DFT results

With HSE06 hybrid DFT, we obtain for SrCuSb (P63/mmc) a theoretical smallest direct gap of 1.076 eV.
Calculations on magnesium cyanamide (R-3m) (ε_biax = -1% in the (11-20) plane) with HSE06 hybrid DFT yield a theoretical smallest direct gap of 5.832 eV, a hole mass (harmonic mean over directions) of 1.127 m_e, an energy relative to the unstrained cell of 2.040 meV/atom and a mean in-plane stress, positive in tension of -3.025 GPa.
With GW (G₀W₀@PBEsol), we obtain for spinel zinc gallate (Fd-3m) a theoretical smallest direct gap of 4.539 eV.
With DFT-LDA, we obtain for C8H5IN4 (P-1) (at 3 GPa) a theoretical smallest direct gap of 2.137 eV.
Calculations on Sr3AsClBr2 (P4/mmm) (+1% (001) biaxial strain, out-of-plane dimension fixed) with LAK yield a theoretical smallest direct gap of 2.005 eV.
With TM, we obtain for ordered CuIn0.5Ga0.5Te2 (I-42m) a theoretical smallest direct gap of 0.173 eV. In experiments on CuIn0.5Ga0.5Te2 (alloy, I-42d), the band gap is 1.27 eV (film, optical absorption).
Calculations on ordered Zr3Mo0.5W0.5N6 (Cm) with HSE06 hybrid DFT yield a theoretical smallest direct gap of 2.841 eV.
With r2SCAN meta-GGA, we obtain for Cu2MgSiSSe3 (Cm) (+1.6% (001) biaxial strain, out-of-plane dimension fixed) a theoretical smallest direct gap of 1.311 eV.
With HSE06 hybrid DFT, we obtain for InKCs2H4 (Cm) a theoretical smallest direct gap of 2.046 eV.
With SCAN, we obtain for Hg3Pb4S6Se (R3m) a theoretical smallest direct gap of 0.482 eV.
With DD-r²SCANH, we obtain for YbH4As2 (I41/amd) (remark: 4f levels left out) a theoretical smallest direct gap of 3.405 eV.
Calculations on ordered Ba0.5Sr0.5CuO4 (P1) with evGW0@PBEsol yield a theoretical smallest direct gap of 2.178 eV.